Q: What does DFT-PBEsol give for a (100) slab of ordered In0.5Ga0.5Sb (space group Pmn21, #31) (4.5 Å film)?
A: The VBM depth below vacuum is 4.9 eV.

Task: estimate the DFT-PBE result for a (110) slab of AgBa2Sb (space group Fm-3m, #225) (11.8 Å film).
Answer: VBM depth below vacuum 2.9 eV

Q: What does DFT-PBE give for a (11-20) slab of ordered PbS0.8Se0.2 (space group R-3m, #166) (6.4 Å film)?
A: The CBM depth below vacuum is 4.2 eV.

Q: What does SevenNet-l3i5 (machine-learned potential) give for a (110) slab of Al2Ga2PN3 (space group Fmm2, #42) (11.9 Å film)?
A: The surface energy γ is 1.3 J m⁻².

Task: estimate the PW91 result for the (100) surface of AgCuAl2 (space group Imm2) (4.4 Å film).
Answer: average DOS within approximately ±0.2 eV of the Fermi level 0.513 states/eV per atom

Q: What does DFT-PBEsol give for Ti2CO (space group R-3m, #166)?
A: The average DOS within approximately ±0.4 eV of the Fermi level is 0.390 states/eV per atom.

Task: estimate the PET-OMat-S (machine-learned potential) result for Sn2CuZr (space group P4/nmm, #129).
Answer: K0 92 GPa

Q: What does DFT (LDA) give for 2H AlCu3 martensite?
A: The average DOS within approximately ±0.2 eV of the Fermi level is 0.330 states/eV per atom.

Q: What does RPBE give for a neutral C vacancy (next to 1 Si) in SnSiC2 (space group P3m1) (32-atom cell, from the pure elements) (remark: doubtful: it includes the strain energy of another functional's geometry)?
A: The formation energy is 0.5 eV.

Task: estimate the AM05 result for NiAs-type CrSb.
Answer: average DOS within approximately ±0.2 eV of the Fermi level 0.588 states/eV per atom, spin polarization ratio near the Fermi energy 19.82 % and largest local spin magnetic moment μ_spin 2.681 μB
As measured, it has an ordered moment of 2.8 μB (NiAs type, for Cr, neutron diffraction).

Task: estimate the DFT-PBE result for a (100) slab of FeCo (space group Cmmm, #65) (5.6 Å film).
Answer: magnetization M 2.3 Bohr magnetons per atom

Q: What does HSE06@PBE give for the (311) surface of cubic SrF2 (space group Fm-3m) (10.6 Å film)?
A: The VBM depth below vacuum is 8.7 eV.
Experimentally, SrF2 (Fm-3m) has an ionisation energy of 10.96 eV (printed as work function, Fermi energy plus half the gap).

Task: estimate the PBE+D3(BJ) result for HgCd2Zn3S6 (space group P1, #1) (remark: doubtful: it includes the strain energy of another functional's geometry).
Answer: formation energy -0.7 eV atom⁻¹

Q: What does MACE-MPA-0 (machine-learned potential) give for NaLiAg8Cl10 (space group P-1)?
A: The K0 is 36 GPa.

Task: estimate the r²SCAN+D4 result for cubic LaH2.
Answer: V/N 15 Å^3/atom
Experimentally, it has a volume of 15.00 Å³/atom (diffraction).

Q: What does TPSS give for a substitutional Ga impurity at the Sn site (next to 4 Si) in SnGeSi (space group P3m1, #156) (1 in 8)?
A: The average DOS within approximately ±0.4 eV of the Fermi level is 0.123 states/eV per atom.